Simulation summary

DFT-PBE gives BaSrTi2O6 [Amm2] a V/N of 12.8 Å^3/atom.
DFT (LDA) predicts that CsRbFe4As4 [Cmmm] (-3.6% biaxial strain in the (100) plane, other dimensions held) has a net spin moment of 0.34 μB/atom.
HSE03 gives ZrTi3O8 [P2] (-1.6% uniaxial strain along [001]) a calculated band gap E_g of 4.19 eV.
MACE-MPA-0+D3(BJ) (machine-learned potential) gives RbBiZr2O6 [P4/mmm] a V/N of 14.5 Å^3/atom.
DFT-r2SCAN gives Mn3 Ni1 O16 P4 [Pm] a calculated k-mesh bandgap (can be wider than the actual bandgap, values under 0.1 eV given as 0) of 0.00 eV.
PET-OMat-S (machine-learned potential) gives Sn1 Ta1 Te4 [P2/m] (remark: doubtful: it includes the strain energy of another functional's geometry) a formation energy per atom of -0.21 eV per atom.
PBE+U gives Eu4 Ga15 Y1 [R-3m] a V/N of 21.5 Å^3/atom.
When unstrained O3 Pb1 Sn1 (Fd-3m) is measured, the band gap is 2.8 eV (powder, UV-vis diffuse reflectance). rVV10 predicts that O3 Pb1 Sn1 [Amm2] (-3% uniaxial strain along [001]) has a calculated band gap E_g of 1.09 eV.
DFT-PBEsol gives In1 N2 Sc1 [R-3m] a lowest q = 0 optical phonon frequency ν_opt (minus sign if imaginary) of 133.2 1/cm, an average high-frequency dielectric constant of 9.109, an isotropically averaged refractive index n(λ → ∞) of 3.018 and an optical birefringence (extraordinary minus ordinary) of -0.080.
Experiment gives SiC (24-layer polytype, R3m) a volume of 10.37 Å³/atom (diffraction). rev-vdW-DF2 gives SiC [R-3m] a V/N of 11.3 Å^3/atom.
PET-OMAD-S (machine-learned potential) predicts that Nb2C [P-3m1] (+0.75% uniaxial strain along [11-20]) has a ΔE vs. the undeformed cell of -0.383 meV atom⁻¹ and a uniaxial normal stress (compression negative) of -0.191 GPa.
rVV10 gives WVS2Te2 [P3m1] a density of states at the Fermi level of 0.313 states/eV per atom, a spin polarization near E_F of -74.21 % and a maximum local spin moment of 0.666 Bohr magnetons.